Calculated properties

DFT (PBE) run on InAgO2 (space group R-3m), P = 20 GPa finished: volume = 12 Å³/atom
MEAM (force field) run on MnFeNi2 (space group Pmmm) (remark: doubtful: it relaxed to a cell whose proportions differ from the given one's by over 8%) finished: volume = 12 Å³/atom
DFT (PBEsol) run on Sn2CuLi (space group P-3m1) finished: volume = 21 Å³/atom
GFN1-xTB (tight binding) run on 3C-SiC (space group F-43m), (001) in-plane biaxial strain of -2% finished: volume = 11 Å³/atom; vs observed: unstrained SiC (F-43m): volume 10.35 Å³/atom (diffraction)
r2SCAN meta-GGA run on MoWO6 (space group P4/mmm), ordered P4/mmm structure with 67% unlike-atom pairs finished: volume = 14 Å³/atom
revPBE run on CrCaO4 (space group I4_1/amd), (001) in-plane biaxial strain of -1.5% finished: volume = 14 Å³/atom; vs observed: unstrained CrCaO4 (I41/amd): volume 13.89 Å³/atom (diffraction)
EAM (force field) run on Pd3Pt3Fe2 (space group Cmmm), P = 20 GPa finished: volume = 13 Å³/atom
DFT (PBE) run on rhombohedral GeTe, (10-10) in-plane biaxial strain of -2.4% finished: volume = 29 Å³/atom; vs observed: unstrained GeTe (Fm-3m): volume 27.27 Å³/atom (diffraction)
r2SCAN meta-GGA run on CuCd2GaS4 (space group I-42m) finished: volume = 22 Å³/atom
DFT (PBEsol) run on ZrNi (space group Pm-3m) finished: volume = 16 Å³/atom; vs observed: ZrNi (Cmcm): volume 16.65 Å³/atom (diffraction)
CHGNet 0.3.0 (machine-learned potential) run on Zn2Hg2SeSTe2 (space group P3m1), -3% uniaxial deformation along [0001] finished: volume = 29 Å³/atom
SevenNet-l3i5+D3(BJ) (machine-learned potential) run on ZnLa4As4O (space group P-43m), (001) in-plane biaxial strain of +3% finished: volume = 25 Å³/atom
DFT (PBEsol) run on MnMgO2 (space group R-3m) (remark: not the ground state) finished: volume = 10 Å³/atom
PET-OMat-S (machine-learned potential) run on Pb3SnTe4 (space group R3m) finished: volume = 35 Å³/atom
PET-OMat-S (machine-learned potential) run on GeSi5C6 (space group P3m1) finished: volume = 11 Å³/atom
DFT (PBEsol) run on MgZnO2 (space group C2/m), +1% uniaxial strain along [010] finished: volume = 10 Å³/atom
PBEsol+D3(BJ) run on AlIn4SbPAs5 (space group Cm) finished: volume = 27 Å³/atom
DFT (PBEsol) run on InAl2N3 (space group P3m1), -1.5% biaxial strain in the (0001) plane finished: volume = 12 Å³/atom
GFN1-xTB (tight binding) run on Pt2SSe3 (space group Pm) (remark: doubtful: it relaxed to a cell whose proportions differ from the given one's by over 8%) finished: volume = 19 Å³/atom
DFT (PBEsol) run on PdPtFe2 (space group Pmmm) finished: volume = 13 Å³/atom
DFT (PBE) run on PbAu2Sb2 (space group Cmcm) finished: volume = 32 Å³/atom
DFT-LDA run on GaSbP2 (space group P3m1) finished: volume = 23 Å³/atom
DFT (PBE) run on LiAu3 (space group I4/mmm) finished: volume = 17 Å³/atom; vs observed: LiAu3 (Pm-3m): volume 15.68 Å³/atom (diffraction)
DFT (PBE) run on Ag4SbAs (space group P4mm) finished: volume = 20 Å³/atom